Calculations on holes in YVO2(SeO3)2 in #39 with r2SCAN+SOC yield a thermoelectric power (TEP) at 600 K with doping of 1e+18 per cubic centimetre of 655 uV/K, a thermoelectric power (TEP) at 600 K with doping of 1e+19 per cubic centimetre of 457 uV/K, a thermoelectric power (TEP) at 600 K with doping of 1e+20 per cubic centimetre of 258 uV/K and a thermoelectric power (TEP) at 600 K with doping of 1e+21 per cubic centimetre of 72 uV/K.

With r2SCAN, we obtain for CuZnF6 in #148 (at T = 300 K) (remark: metallic, and in good metals electrons carry most of the heat; the lattice part leaves out scattering by electrons, so may be too high) a κL ∥ a (within one 100 nm grain) of 4.0 W/m·K, a κL along b in a single 100 nm grain of 4.0 W/m·K and a grain-interior phonon thermal conductivity parallel to c at 100 nm grain size of 5.6 W/m·K.

Calculations on holes in KZnB3O6 in #2 with r2SCAN+SOC yield a thermoelectric power (TEP) at room temperature with doping of 1e+18 per cubic centimetre of 727 uV/K, a thermoelectric power (TEP) at room temperature with doping of 1e+19 per cubic centimetre of 528 uV/K, a thermoelectric power (TEP) at room temperature with doping of 1e+20 per cubic centimetre of 331 uV/K and a thermoelectric power (TEP) at room temperature with doping of 1e+21 per cubic centimetre of 144 uV/K.

Calculations on NbOI2 in C2 with r2SCAN+rVV10 and r2SCAN (remark: signs depend on the cell's orientation) yield a piezo coefficient d14 of -0.9 pC/N, a piezo coefficient d16 of 1.6 pC/N, a piezo coefficient d21 of -9.1 pC/N, a piezo coefficient d22 of 41.7 pC/N, a piezo coefficient d23 of -4.0 pC/N and a piezo coefficient d25 of -2.1 pC/N.

With HSE06+SOC, we obtain for holes in Ca3Cu2Zn2P4 in #164 a thermoelectric power (TEP) at 600 K with doping of 1e+18 per cubic centimetre of 501 uV/K, a thermoelectric power (TEP) at 600 K with doping of 1e+19 per cubic centimetre of 316 uV/K and a thermoelectric power (TEP) at 600 K with doping of 1e+20 per cubic centimetre of 129 uV/K.

With r2SCAN+rVV10, we obtain for CsBi2CuS4 in #36 a formation energy relative to the convex hull of 3 meV per atom, a cohesive energy (E_coh) of 3.46 eV/atom, a volumetric mass density of 5.96 g/cc and a formation energy with SOC of -0.594 eV/atom.

With r2SCAN+rVV10 and r2SCAN, we obtain for AlAsO3 in R-3 an average longitudinal optical (LO) phonon energy of 94 meV.

Calculations on Rb2LiVO4 in #36 with r2SCAN yield an rms atomic displacement of rubidium per Cartesian direction at 298 K of 0.145 angstrom, an rms atomic displacement of lithium per Cartesian direction at 298 K of 0.136 angstrom, an rms atomic displacement of vanadium per Cartesian direction at 298 K of 0.111 angstrom and an rms atomic displacement of oxygen per Cartesian direction at 298 K of 0.148 angstrom.

With r2SCAN, we obtain for Rb2Co3S4 in #72 a net spin moment of 0.00 μ_B/atom.

With r2SCAN+rVV10 and HSE06, we obtain for CuS2O5 in #15 a frequency of the highest polar LO mode of 1186 cm⁻¹.

With r2SCAN+SOC, we obtain for conduction-band electrons in Cu6TaVS8 in #115 (remark: The undoped crystal's own electrons and holes change the coefficient by 10 μV/K or more up to 10¹⁸ per cm³ at 900 K, and the second set's often at heavier doping and lower temperature too. Those values hang on the gap, and on giving electrons and holes the same relaxation time. r2SCAN usually makes a gap too narrow. HSE06 gives these bands a gap of 2.14 eV) a thermoelectric power (TEP) at room temperature with doping of 1e+18 per cubic centimetre of -584 uV/K, a thermoelectric power (TEP) at room temperature with doping of 1e+19 per cubic centimetre of -388 uV/K, a thermoelectric power (TEP) at room temperature with doping of 1e+20 per cubic centimetre of -207 uV/K and a thermoelectric power (TEP) at room temperature with doping of 1e+21 per cubic centimetre of -101 uV/K.

With PBEsol+SOC, we obtain for L10 AgAu in P4/mmm a ħΩ_p of 8.0 eV, a Fermi-surface rms of the electron group velocity of 1.23 ×10⁶ m/s, a spin-summed density of states at the Fermi energy of 0.28 per eV per atom, an electron–phonon coupling constant λ of 0.16, a transport electron-phonon coupling constant of 0.15 and a median phonon energy weighted by α_tr²F(ω)/ω of 11 meV. As measured, Au0.5Ag0.5 (alloy, Fm-3m) has a plasma energy of 9.02 eV (film, Drude term of a Drude plus two-critical-point model).

With r2SCAN, we obtain for Mg3Ga2S6 in #146 a piezoelectric stress coefficient e33 maximized over crystal orientation of 0.23 C m⁻², a maximum longitudinal piezoelectric strain constant of 5.5 pC/N, a maximum piezoelectric strain constant in shear of 10.2 pC/N, an absolute value of the hydrostatic piezoelectric charge coefficient of 1.5 pC/N, a maximum g33 over all directions of 80.8 mV m/N and a maximum thickness-mode electromechanical coupling coefficient k_t² of 1.1 %.

With r2SCAN+SOC, we obtain for CuZn2InSe4 in I-42m (remark: The undoped crystal's own electrons and holes change the coefficient by 10 μV/K or more up to 10¹⁸ per cm³ at 600 K and up to 10¹⁹ at 900 K, and the second set's often at heavier doping and lower temperature too. Those values, of which some even have their sign reversed, hang on the gap, and on giving electrons and holes the same relaxation time. r2SCAN usually makes a gap too narrow. HSE06 gives these bands a gap of 1.37 eV) a σa/τ (undoped, 600 K) of 0.0084 ×10¹⁸ per Ω m s, a σa/τ (undoped, 900 K) of 0.14 ×10¹⁸ per Ω m s, an undoped electrical conductivity over relaxation time along the c axis at 600 K of 0.0073 ×10¹⁸ per Ω m s and an undoped electrical conductivity over relaxation time along the c axis at 900 K of 0.12 ×10¹⁸ per Ω m s.

With r2SCAN+SOC, we obtain for holes in DyBi2O4I in #123 a maximum power factor divided by relaxation time at room temperature of 18 ×10¹⁰ W/(m K² s), a maximum power factor divided by relaxation time at 600 K of 34 ×10¹⁰ W/(m K² s) and a maximum power factor divided by relaxation time at 900 K of 50 ×10¹⁰ W/(m K² s).

With r2SCAN, we obtain for CuPt-ordered GaAlAs2 (at T = 600 K) a lattice thermal conductivity (kL) of 19 W/m·K, a κL (isotopically pure) of 19 W/m·K, a lattice thermal conductivity including grain-boundary scattering (100 nm grains) of 9.9 W/m·K, a lattice thermal diffusivity (D_lat) of 11 mm²/s, a heat capacity at constant volume (Cv) of 1.77 MJ/(m³ K) and an anharmonic phonon line width in % of frequency (heat-capacity-weighted average) of 0.82.